First-principles data

Formula  Symmetry  System  Method  Remark  Result  measured
LaSc4S6  Cmcm  -  DFT (r2SCAN)  -  net magnetic moment 0.00 μB/atom  -
dimagnesium titanate  P4122  V_O  r2SCAN, against HSE06's band edges  -  O vacancy's donor level below the conduction-band bottom 1.16 eV; defect's deepest level, from the nearer band edge 1.49 eV  -
GdFeO3-type lanthanum titanium trioxide  -  -  DFT (r2SCAN)  -  volume 12.4 Å³/atom  volume = 12.52 Å³/atom (diffraction)
Zr2PTe2  P-3m1  -  r2SCAN+rVV10  -  density 6.09 g/cm³; cohesive energy 5.39 eV/atom; states at Fermi level 0.326 per eV per atom  -
Li3Zn3GaAs4  P-43m  -  DFT (r2SCAN)  -  volume 18.2 Å³/atom  -
rhenium diboride  R-3m  -  DFT (r2SCAN)  -  energy above competing phases 80 meV/atom  -
KSrSc6Au8Ge8  P3m1  -  DFT (r2SCAN)  the magnetic order is undecided  largest atomic moment 0.16 μB; magnetisation 0.02 T; size of the spin polarisation at Fermi level 13 %  -
CsSiF5(0001)  R3m  -  r2SCAN+rVV10  -  surface energy 0.06 J/m2  -
CsLaIr4Ge2Si2  P4mm  -  DFT (r2SCAN)  -  bulk modulus 71 GPa  -
Mn3Al4Cr2O12  I41/amd  -  DFT (r2SCAN)  -  net magnetic moment 0.00 μB/atom  -
Mg4B6O12(O2)  Fmm2  -  DFT (r2SCAN)  -  formation energy -2.63 eV/atom  -
MgCdZn2S4(102)  I-42m  -  DFT (r2SCAN)  -  surface energy 0.54 J/m2  -
In4Hf3O12  P-1  carriers: electrons  hybrid DFT (HSE06)  -  least vertical distance from the electrons' band to the next, near its edge, in HSE06, up to 5 eV 2.22 eV  -
Zr2CCl2  P-3m1  -  DFT (r2SCAN)  -  density 4.63 g/cm³; cohesive energy 6.06 eV/atom; states at Fermi level 0.279 per eV per atom  -
MgZnO2  Fd-3m  -  DFT (r2SCAN)  -  volume 9.5 Å³/atom  -
La2RuPdGe2  P-4m2  -  DFT (r2SCAN)  -  density 7.89 g/cm³; cohesive energy 5.11 eV/atom; states at Fermi level 0.468 per eV per atom  -